r2SCAN+rVV10 predicts that AuO in No. 12 has a volume per atom of 14.9 Å^3/atom.

r2SCAN gives a random alloy of Ti0.75Hf0.25O2 in Pbca a volume per atom of 11.3 Å^3/atom.

r2SCAN gives a random mixed crystal of W1−xCrx (x = 0.75) in No. 229 a volume per atom of 13.6 Å^3/atom.

r2SCAN+rVV10 predicts that Sr2PdAl in No. 160 has a volume per atom of 33.8 Å^3/atom.

r2SCAN gives SrGa12O19 in No. 194 a volume per atom of 10.4 Å^3/atom.

r2SCAN+rVV10 gives ZrVS4 in C2/m a volume per atom of 20.3 Å^3/atom.

r2SCAN+U gives a random mixed crystal of VxGe1−xO2 (x = 0.625) in No. 136 a volume per atom of 9.6 Å^3/atom.

r2SCAN+rVV10 gives CH2HgN5 in No. 14 a volume per atom of 11.8 Å^3/atom. As measured, it has a volume of 12.14 Å³/atom (298 K, diffraction).

r2SCAN predicts that a random mixed crystal of AgGaxIn1−xO2 (x = 0.733) in No. 166 has a volume per atom of 12.7 Å^3/atom.

r2SCAN+rVV10 gives a random alloy of As2S2.688Se0.312 in P21/c a volume per atom of 23.9 Å^3/atom.

r2SCAN gives a random mixed crystal of BxIn1−xP (x = 0.933) in No. 186 a volume per atom of 12.4 Å^3/atom.

r2SCAN predicts that Sr3CuFe2O8 in No. 47 has a volume per atom of 12.0 Å^3/atom.